- BPS4 (space group I222), neutral P vacancy, under +2.4% of biaxial strain in the (001) plane, 36-atom cell: r²SCAN0 calculated occupied-unoccupied gap 1.626 eV, total spin moment per cell 1 μ_B, maximum site-projected spin moment 0.168 μ_B
- SrAl2Si2 (space group P-3m1), neutral Si-on-Al antisite, 30-atom cell: DFT-PBEsol DOS near E_F (about ±0.4 eV) 0.173 states/eV per atom
- BiSb (space group P2/m), (001) surface, 6.4 Å film: PET-MAD-S 1.6 (machine-learned potential) surface energy per unit area 0.16 J m-2
- NbMo (space group Cmmm, no. 65), (1 0 0) slab, 11.3 Å thick layer: DFT-PBE DOS near E_F (about ±0.2 eV) 1.286 states/eV per atom
- Al₂AsSb (space group P3m1, no. 156): DFT-PBEsol calculated bandgap energy 0.28 eV
- Ti₃Fe₅ (space group Im3̄m, no. 229): EAM (force field) G_H 66.05 GPa, Young's modulus E in the Hill approximation 173.3 GPa, C11 199.8 GPa, C12 130.1 GPa, C44 101.2 GPa, ν_H 0.312
- cubic Laves phase ScAl₂: DFT (LDA) DOS near E_F (about ±0.4 eV) 0.557 states/eV per atom
- Ga₅AlSb₆ (space group P3m1, no. 156): DFT-r2SCAN unit-cell edge length a 4.342 Å, lattice parameter c 21.27 Å
- Zn (zinc), (0001) slab, around 7 Å in thickness: DFT-PBE DOS near E_F (about ±0.2 eV) 0.204 states/eV per atom
- NaSnN (space group P6₃mc, no. 186), (112̄0) slab, 6.6 Å thick layer: DFT-r2SCAN CBM depth below vacuum 2.59 eV
- Cd2Zn2Te3Se (space group Fmm2): Stillinger-Weber (force field) bulk elastic modulus 53 GPa
- HfTa2C3 (space group C2/m), P substituting for C (site 1 of 2), 1 in 15: DFT-PBE DOS near E_F (about ±0.4 eV) 0.289 states/eV per atom
- 1T-lithium titanium disulfide, (101̄0) slab, 5.9 Å thick layer: DFT-PBE (remark: doubtful: it includes the strain energy of another functional's geometry) surface energy per unit area 0.62 J m-2
- MnFeGaAs (space group P2₁, no. 4), (0 0 1) slab, 4.7 Å thick layer: DFT-PBEsol surface energy per unit area 1.22 J m-2
- W₂Mo₂S₅Se₃ (space group P3m1, no. 156), neutral Hᵢ center, cell size N_atoms = 36: r²SCAN+D3(BJ) largest host-atom relaxation distance 0.057 Å
- SrCuP (space group P63/mmc), Cd substituting for Cu, 25% Cd: DFT-PBE DOS near E_F (about ±0.4 eV) 0.267 states/eV per atom
- Ta₃TiC₄ (space group Pm3̄m, no. 221), W_Ti center, x_W = 12.5%: DFT-PBE unit-cell edge length a 4.448 Å, average distance from the dopant site to its 6 nearest neighbors 2.237 Å, ΔV/V (per-atom volumes) 0.056 %
- monoclinic zirconium dioxide (space group P2₁/c, no. 14), (0 1 0) slab, 10.4 Å thick layer: DFT (LDA) (remark: doubtful: the cell's symmetry or starting geometry may have kept it from a lower structure) CBM depth below vacuum 1.72 eV; vs experiment: ZrO2 (phase not stated): electron affinity 2.07 eV
- VMnP (space group P4/nmm, no. 129), (1 0 0) slab, 8.7 Å thick layer: PET-OMat-S (machine-learned potential) surface energy per unit area 2.10 J m-2
- CuGaSSe (space group P3m1, no. 156): DFT-PBEsol cell volume per atom 20.3 Å^3/atom
- PdIr (space group R-3m), (10-11) surface, 4.7 Å film: DFT-r2SCAN (remark: doubtful: it includes the strain energy of another functional's geometry) surface energy per unit area 2.13 J m-2
- GeSiO4 (space group P321): DFT-PBEsol E_form -2.27 eV/atom
- In₄PAsSb₂ (space group P3m1, no. 156), neutral Sb_P center, -0.75% biaxial strain in the (0001) plane of the ordered structure, 32-atom supercell, referenced to the pure elements: r²SCAN+rVV10 (remark: doubtful: it includes the strain energy of another functional's geometry) defect formation energy 0.26 eV
- Bi₃SbTe₆ (space group Pm, no. 6), two-dimensional crystal, thickness 1 layer: PET-MAD-S 1.6+D3(BJ) (machine-learned potential) cleavage energy E_cl 0.33 J m-2
- Pb₂SSe (space group R3m, no. 160), (112̄0) slab, 4.2 Å thick layer: HSE06@PBE calculated bandgap energy 2.21 eV; vs experiment: bulk PbS0.5Se0.5 (alloy, Fm-3m): band gap 0.33 eV (300 K)
- ZrVC₂ (space group P4/mmm, no. 123), N_C center (next to 4 V and 2 Zr), 1 out of 16: DFT-PBE DOS near E_F (about ±0.4 eV) 0.399 states/eV per atom
- Ba2ZrTiO6 (space group Cm), neutral Cu interstitial, 30-atom cell, from the pure elements: optB88-vdW (remark: doubtful: it includes the strain energy of another functional's geometry) defect formation energy 5.37 eV
- HfTiSi₂ (space group Pmn2₁, no. 31), Zr_Hf center, x_Zr = 25%: DFT-r2SCAN DOS near E_F (about ±0.4 eV) 0.322 states/eV per atom
- NaS₂ (sodium tetrasulfide) (space group I4̄2d, no. 122), (1 1 0) slab, 3.4 Å thick layer: DFT-PBE CBM depth below vacuum 2.94 eV
- GaB₅As₆ (space group Cm, no. 8): rev-vdW-DF2 (remark: doubtful: it includes the strain energy of another functional's geometry) E_form 0.07 eV/atom
- Ta₂NbN₃ (space group Amm2, no. 38), (0 1 0) slab, 4.4 Å thick layer: DFT-r2SCAN work function 4.17 eV
- HfN (space group P63mc), (11-20) surface, 3.5 Å film: DFT-PBEsol DOS near E_F (about ±0.2 eV) 0.478 states/eV per atom